First-principles data

melilite-type Be2Pr2GeO7 by r2SCAN meta-GGA → magnitude of the Ge quadrupole coupling constant 10.3 MHz, highest nuclear quadrupole resonance frequency of germanium 1.72 MHz
Al9Ir2Sr in P6/mmm by r2SCAN meta-GGA → average Bader volume per Sr atom 21.6 Å^3, average Bader volume per Ir atom 43.0 Å^3, average Bader volume per Al atom 13.5 Å^3
Sn3In2Sr3 in Cmcm by r2SCAN meta-GGA → absorption cross section per unit volume of a small sphere in water from 400 to 700 nm 13 μm²/μm³, absorption cross section per unit volume of a small sphere in water from 700 to 1350 nm 5.0 μm²/μm³
LiGeSe in R-3m by HSE06 hybrid DFT → calculated bandgap energy 0.00 eV
Ga4Ti3Sc2 in P2_1/c by r2SCAN meta-GGA → bare plasma frequency ωpl 1.74 eV, RMS Fermi velocity 1.73 ×10⁵ m/s, λ × ρ0 30.1 ×10⁻¹⁶ Ω m², minimum unscreened plasma frequency 1.51 eV, plasma frequency along the direction where it is highest 1.98 eV, ρ0λ along the best axis 24.1 ×10⁻¹⁶ Ω m²
LiH2F3 in Pnma by r2SCAN+rVV10 → effective mass of electrons 0.66 m0
CuRu3Ca2Ge4 in P-4m2 by r2SCAN meta-GGA → EFG tensor eigenvalue Vzz for Ca -2.34 ×10²¹ V/m², asymmetry parameter η of the Ca EFG tensor 0.33, magnitude of the Ca quadrupole coupling constant 2.31 MHz, highest nuclear quadrupole resonance frequency of calcium 0.489 MHz, EFG tensor eigenvalue Vzz for Cu 1.90 ×10²¹ V/m², asymmetry parameter η of the Cu EFG tensor 0.00
ordered ScHf0.5Zr0.5 in R3m by r2SCAN meta-GGA → bare plasma frequency ωpl 2.89 eV, RMS Fermi velocity 2.56 ×10⁵ m/s, λ × ρ0 16.2 ×10⁻¹⁶ Ω m², minimum unscreened plasma frequency 1.45 eV, plasma frequency along the direction where it is highest 3.39 eV, ρ0λ along the best axis 11.7 ×10⁻¹⁶ Ω m²
SrTe in P63/mmc by r2SCAN+rVV10 → calculated minimum direct band gap 2.46 eV, calculated band-gap energy (incl. SOC) 1.95 eV; vs measured: SrTe (Fm-3m): smallest direct gap = 3.6 eV (optical spectroscopy)
Zr2Se2S in Immm by r2SCAN meta-GGA → reflectivity (450 nm) 25 %, reflectivity (550 nm) 29 %, reflectivity (633 nm) 27 %, reflectivity (650 nm) 29 %
AgCrO4 in P21/c by HSE06 hybrid DFT → calculated bandgap energy 1.43 eV
InAg2NaF8 in I422 by r2SCAN shifted to the HSE06 gap → direct optical absorption onset E_onset at 1 μm⁻¹ 3.15 eV, calculated absorption onset energy minus bandgap 0.00 eV, direct optical absorption onset E_onset at 10 μm⁻¹ 3.15 eV, linear absorption coefficient (direct transitions, 589 nm) 0.00 per μm, ideal solar cell efficiency for a 0.5 μm thick absorber with direct absorption only 1.8 %
SnZnSr2S5 in Cmc2_1 by r2SCAN meta-GGA → bulk modulus B 47 GPa
Ba2Np3Se8 in C2/m by r2SCAN+rVV10 → E_form -1.81 eV per atom
PtNiTe4 in P2/m by r2SCAN+rVV10 → cell volume per atom 23.8 Å³/atom
GaMg3 in Pm-3m by r2SCAN meta-GGA → gallium 4s density of states at the Fermi energy per eV per gallium atom 0.052, gallium 4p density of states at the Fermi energy per eV per gallium atom 0.67
Ag8SeCl6 in R-3 by HSE06 hybrid DFT → calculated bandgap energy 1.40 eV
CsPuAs2O8 in P-3 by r2SCAN meta-GGA → DOS effective mass md* of the conduction band 24 m0, conduction-band effective DOS at 300 K 2.9e+21 cm^-3, separation between the lowest conduction band and the next one of the same spin 0.37 eV, energy of the opposite-spin conduction band minimum above the CBM 0.43 eV, hole effective mass 7.6 m0, valence-band density-of-states effective mass 8.4 m0
GaCaF6 in Fm-3m by r2SCAN meta-GGA → L* (CIELAB colour) 11, a* -1, CIE 1976 b* coordinate -16, CIELAB chroma C* 16
Ir8Ni2V in C2/m by r2SCAN meta-GGA → total magnetic moment per atom 0.00 μB per atom
Al2Ir2FeTi2Mg in P-4m2 by r2SCAN meta-GGA → per-atom electron population of the occupied Ti(3d) states 3.0, mean energy of the filled titanium 3d states measured from the Fermi level -2.28 eV, per-atom electron population of the occupied Fe(3d) states 6.9, mean energy of the filled iron 3d states measured from the Fermi level -1.96 eV, per-atom electron population of the occupied Ir(5d) states 8.1, mean energy of the filled iridium 5d states measured from the Fermi level -3.41 eV
C14H13AgF6N5P in P-1 by r2SCAN+rVV10 → stiffness matrix element C45 2.2 GPa, stiffness matrix element C46 1.2 GPa, stiffness matrix element C56 2.5 GPa
UCuSrS4 in P2_1/m by HSE06 hybrid DFT → calculated minimum direct band gap 0.63 eV
cobalt digermanide in Fm-3m by r2SCAN meta-GGA → Co–Ge nearest-neighbor distance 2.43 Å
Sr2YMn2O7 in P21/m by r2SCAN+U → total magnetic moment per atom 0.58 μB per atom
In8FeSc2 in P4/mmm by r2SCAN + spin-orbit coupling → orbital moment per Fe atom (M ∥ c) 0.073 μB, μ_orb of Fe (spins ∥ a) 0.079 μB
NiLiCs2F6 in C2/m by r2SCAN+U → E_form -2.68 eV per atom
Zn6ZrSc in P-6m2 by r2SCAN meta-GGA → per-atom electron population of the occupied Sc(3d) states 2.4, mean energy of the filled scandium 3d states measured from the Fermi level -1.66 eV, per-atom electron population of the occupied Zr(4d) states 4.0, mean energy of the filled zirconium 4d states measured from the Fermi level -1.84 eV, per-atom electron population of the occupied Zn(3d) states 10, mean energy of the filled zinc 3d states measured from the Fermi level -7.46 eV
Mg2NF in R-3m by r2SCAN meta-GGA → Mg–N nearest-neighbor distance 2.09 Å, Mg–F nearest-neighbor distance 2.38 Å
Pd2Y3Si4 in C2/m by r2SCAN meta-GGA → absorption cross section per unit volume of a small sphere in water from 400 to 700 nm 20 μm²/μm³, absorption cross section per unit volume of a small sphere in water from 700 to 1350 nm 6.4 μm²/μm³
IrCr2B2 in Pnnm by r2SCAN meta-GGA → average Cr Bader charge 1.02 e, average Ir Bader charge -0.98 e, average B Bader charge -0.53 e
CuBiBaSe3 in P2_1/m by r2SCAN+rVV10 → electron effective mass along b 0.16 m0, me* (5° from [100]) 0.46 m0, me* at 5° from the ab-plane normal 8.2 m0